{"compound": "rock-salt CdS", "space_group": "Fm-3m", "system": "-1% biaxial strain parallel to (001)", "method": "DFT-HSE06", "calculated lowest direct bandgap [eV]": 2.617, "experiment": "unstrained CdS (P63mc): band gap = 2.4 eV (bulk)"}
{"compound": "cubic ScTiNi4", "space_group": "F-43m", "method": "MS1", "formation energy from the elements [eV/atom]": -0.42}
{"compound": "tetragonal ordered Ga0.75Al0.25N", "space_group": "I-42m", "method": "GFN1-xTB (tight binding)", "lowest optical phonon frequency at Γ (imaginary shown as negative) [cm-1]": 127.4}
{"compound": "hexagonal Co6SiGe2", "space_group": "P-62m", "method": "DFT-PBEsol", "lowest optical phonon frequency at Γ (imaginary shown as negative) [cm-1]": 49.67}
{"compound": "trigonal RbNaHgF6", "space_group": "P312", "method": "r2SCAN+SOC", "calculated E_gap [eV]": 0.00}
{"compound": "Hg2STe", "space_group": "P-4m2", "system": "+3% biaxial strain in the (001) plane", "method": "DFT-r2SCAN", "total energy per atom referenced to zero strain [meV/atom]": 6.280, "average of the two in-plane principal stresses (tension taken as positive) [GPa]": 1.063}
{"compound": "rhombohedral Ta2V3W", "space_group": "R-3m", "method": "DFT-PBEsol", "DOS near EF (about ±0.2 eV) [states/eV per atom]": 0.566, "isotropic shear modulus μ (Hill approximation) [GPa]": 88.37, "modulus of elasticity (Hill average) [GPa]": 235.3, "c11 [GPa]": 339.5, "c12 [GPa]": 174.6, "c13 [GPa]": 175.5}
{"compound": "orthorhombic HgTe", "space_group": "Pmmn", "method": "DFT-PBEsol", "volume [A^3/atom]": 37.5, "experiment": "HgTe (F-43m): volume = 33.85 Å³/atom (diffraction)"}
{"compound": "tetragonal Mn2Ni3Cu", "space_group": "P4/mmm", "system": "lattice parameters set to Mn2Pd3Cu values", "method": "DFT-PBEsol", "DOS near EF (about ±0.4 eV) [states/eV per atom]": 0.986, "maximum zone-centre vibrational frequency of the computational cell [cm-1]": 187.4, "largest atomic spin magnetic moment [Bohr magnetons]": 3.602}
{"compound": "triclinic Cs2Hg3Sn2S8", "space_group": "P-1", "method": "DFT-r2SCAN", "volume [A^3/atom]": 30.5}
{"compound": "rhombohedral CaPdAuZn", "space_group": "R3m", "method": "DFT-PBEsol", "DOS near EF (about ±0.2 eV) [states/eV per atom]": 0.359, "mean magnitude of the group velocity on the Fermi surface [10⁵ m/s]": 8.030, "isotropic shear modulus μ (Hill approximation) [GPa]": 27.80, "modulus of elasticity (Hill average) [GPa]": 72.12, "c11 [GPa]": 137.3, "c12 [GPa]": 62.32}
{"compound": "CdSiPBi", "space_group": "I212121", "system": "+2.4% uniaxial strain along [010], other dimensions held", "method": "DFT-r2SCAN", "lowest optical phonon frequency at Γ (imaginary shown as negative) [cm-1]": 39.34}
{"compound": "cubic ZrFeIrIn", "space_group": "F-43m", "method": "PET-OMat-S (machine-learned potential)", "formation energy from the elements [eV/atom]": -0.35}
{"compound": "cubic Co3PtN", "space_group": "Pm-3m", "system": "+2% biaxial strain parallel to (001)", "method": "DFT-r2SCAN", "remark": "without LO-TO splitting", "highest Γ-point phonon frequency [cm-1]": 670}
{"compound": "triclinic HgGaAlS3Se", "space_group": "P1", "method": "SevenNet-l3i5 (machine-learned potential)", "isotropic shear modulus μ (Hill approximation) [GPa]": 18.11, "modulus of elasticity (Hill average) [GPa]": 46.32, "Poisson's ratio (Voigt–Reuss–Hill average)": 0.279, "polycrystalline longitudinal sound velocity [km s⁻¹]": 3.585, "polycrystalline shear wave velocity [km s⁻¹]": 1.986, "Debye temperature ΘD from the average sound velocity [K]": 227.1}
{"compound": "trigonal Sc2O2Se", "space_group": "P-3m1", "method": "DFT-r2SCAN", "formation energy from the elements [eV/atom]": -3.24}
{"compound": "HfTi5C3N3", "space_group": "P4mm", "method": "MS-B86bl", "DOS near EF (about ±0.4 eV) [states/eV per atom]": 0.312}
{"compound": "orthorhombic ordered Mo0.5W1.5Ta", "space_group": "Amm2", "method": "DFT-PBEsol", "electron-phonon resistivity at 300 K [μΩ-cm]": 4.0}
{"compound": "cubic CrFeCoPb", "space_group": "F-43m", "method": "DFT-r2SCAN", "remark": "doubtful: the cells may be in different spin or electronic states, so their differences needn't come from the stated change", "lowest optical phonon frequency at Γ (imaginary shown as negative) [cm-1]": -35.66}
{"compound": "orthorhombic Ti2TaAl5", "space_group": "Pmmm", "method": "DFT-r2SCAN", "crystal density [g/cm3]": 5.372, "average nearest-neighbor distance ⟨dNN⟩ [angstrom]": 2.752, "cell parameter a [angstrom]": 3.867, "b [angstrom]": 4.046, "cell parameter along the c axis [angstrom]": 8.131, "average distance from the Ta site to its 12 nearest neighbors [angstrom]": 2.843}
{"compound": "rhombohedral MgZn4S2Se3", "space_group": "R3m", "method": "vdW-DF3-opt1", "volume [A^3/atom]": 21.8}
{"compound": "ZnSc2SeS3", "space_group": "Cm", "method": "DFT-PBEsol", "calculated E_gap [eV]": 2.17}
{"compound": "trigonal ordered Ga0.25Al0.75N", "space_group": "P3m1", "method": "DFT-HSE06", "volume [A^3/atom]": 10.6}
{"compound": "Ba2CrNbSO5", "space_group": "I4mm", "method": "PBEsol+SOC", "remark": "not the ground state", "calculated E_gap [eV]": 0.83}